Simulation summary

tetragonal Ga2AlAs3 [P-4m2, tetragonal], +1.5% biaxial strain in the (110) plane | PET-MAD-S 1.6 (machine-learned potential) | atomic volume 23.2 Å³/atom
bcc cobalt metal | optB86b-vdW | atomic volume 10.7 Å³/atom; vs expt.: Co (Fm-3m): volume = 11.13 Å³/atom (diffraction)
rhombohedral zinc silicon nitride [R3m, rhombohedral], +1.6% biaxial strain in the (0001) plane | PBE+D3(BJ) | atomic volume 10.8 Å³/atom
tetragonal ZnSnO2 [P4mm, tetragonal] | MACE-MPA-0+D3(BJ) (machine-learned potential) | atomic volume 16.5 Å³/atom